* sodium zirconate (Na2ZrO3) in Cmmm, orthorhombic: r2SCAN volume per atom 12.9 A^3/atom
* Mo4Rh3Pt in Cmm2, orthorhombic: PBEsol ρ(300 K) 11.1 uOhm cm
* CoNi3Pt2 in P3m1: HSE06 formation energy from the elements -0.14 eV per atom
* wolframite-type nickel molybdate in P2/c, monoclinic, +2% biaxial strain in the (010) plane, other dimensions held: r²SCAN+rVV10 (remark: not the ground state) calculated bandgap 1.58 eV [lab value: unstrained NiMoO4 (P2/c): band gap = 1.7 eV (polycrystal, 295 K, optical reflectance edge)]